cesium rhenium hydride (Cs₃ReH₆) in No. 225 by DFT (LDA) => calculated E_g 0.00 eV
Al4InP2Sb3 in Imm2, +1.5% uniaxial strain along [001] by hybrid DFT (HSE06) => calculated E_g 1.38 eV
ordered Cu₂ZrTe₂.₅S₀.₅ in No. 8 by r²SCAN0 => calculated E_g 1.44 eV
Rh-Ni compound RhNi₇ in No. 225, (001) in-plane biaxial strain of -2.4% by hybrid DFT (HSE06) => calculated E_g 0.00 eV
lanthanum palladium arsenide (La₂PdAs₂) in No. 194, under 0.5 GPa pressure by WC => calculated E_g 0.00 eV
Ti-Mo-Co-Pt compound TiMoCo₃Pt₃ in No. 115, lattice fixed to that of TiMoCo₃Al₃ by DFT (PBEsol) => calculated E_g 0.00 eV
scandium palladium antimonide (Sc₂PdSb₃) in No. 115, (001) in-plane biaxial strain of +1.5% by hybrid DFT (HSE06) => calculated E_g 0.00 eV
RbK₂AsF₆ in No. 225 by evGW@r²SCAN => calculated E_g 6.92 eV
Cd2LaAuTe4 in P2/m by hybrid DFT (HSE06) => calculated E_g 0.00 eV
C₄H₁₀F₄GeS₂ in No. 14 by SCAN0 => calculated E_g 6.93 eV
yttrium palladium silicide (Y₂Pd₅Si₂) in No. 123 by hybrid DFT (HSE06) => calculated E_g 0.00 eV
C₁₃H₆Cl₂N₃O₂ in No. 14 by N12-SX => calculated E_g 1.14 eV
ytterbium selenide (YbSe) in No. 221 by WC => calculated E_g 0.00 eV; vs experiment: YbSe (Fm-3m): band gap 1.45 eV (upper end of a quoted experimental range)
Fe₂P₂O₇ in No. 12 by GW (G0W0 from r²SCAN) (remark: doubtful: this method may have relaxed the cell to another structure than the given one) => calculated E_g 2.69 eV
sodium mercury manganese chloride (Na₂HgMnCl₆) in No. 146, in the ferromagnetic phase by hybrid DFT (HSE06) => calculated E_g 2.73 eV
C₁₄H₂₂CuN₄ in No. 2, under 0.5 GPa pressure by r²SCAN+D3(BJ) => calculated E_g 1.55 eV
calcium tin selenide (CaSn₄Se₅) in No. 166 by BEEF-vdW => calculated E_g 0.21 eV
Ir-Rh-Pt compound Ir₃RhPt₂ in No. 156 by HISS => calculated E_g 0.00 eV
C₄H₃BrN₂ in No. 14 by HSE06+D3(BJ) => calculated E_g 4.49 eV
La-Rh-Cd-Ga compound La₃Rh₂CdGa₂ in No. 38, lattice fixed to that of La₃Rh₂InGa₂ by DFT (LDA) => calculated E_g 0.00 eV
barium lanthanum oxide (Ba₂La₂O₅) in No. 123, lattice fixed to that of Ba₂Y₂O₅ by MS2 => calculated E_g 2.02 eV
zinc platinum oxide (Zn₂PtO₄) in No. 74, Imma ordering, 46% unlike pairs by mBJ => calculated E_g 1.08 eV
PuIn3 in P4/mmm, +2.4% biaxial strain in the (001) plane, other dimensions held by hybrid DFT (HSE06) (remark: not the ground state) => calculated E_g 0.00 eV
yttrium scandium aluminum nitride (YSc₂Al₂N₅) in No. 12 by DFT (r2SCAN) => calculated E_g 1.19 eV
Y-Re-Ru compound Y₂ReRu₂ in No. 71 by HSE12 => calculated E_g 0.00 eV
Pu₂O₂S in No. 164, uniaxially strained by +0.8% along [0001] by hybrid DFT (HSE06) => calculated E_g 0.77 eV
ruthenium selenide (RuSe₄) in No. 12, (001) in-plane biaxial strain of -1.5% by hybrid DFT (HSE06) => calculated E_g 0.00 eV
Ba2PbS3 in P-3m1, P-3m1 order with 33% unlike pairs by CAM-B3LYP => calculated E_g 5.43 eV
C₁₄H₂₄Sn₂ in No. 12 by HSE06+D3 => calculated E_g 5.71 eV
copper niobium oxide (CuNbO₃) in No. 12, +1.5% uniaxial deformation along [001], cell otherwise fixed by hybrid DFT (HSE06) => calculated E_g 2.25 eV; vs experiment: unstrained CuNbO3 (C2/m): band gap 1.89 eV (powder, diffuse reflectance)
zirconium tin platinum sulfide (ZrSnPt₂S₈) in No. 12, lattice fixed to that of TiSnPt₂S₈ by hybrid DFT (HSE06) => calculated E_g 1.29 eV
Mg₃STe₂ in No. 44 by r²SCANh => calculated E_g 3.07 eV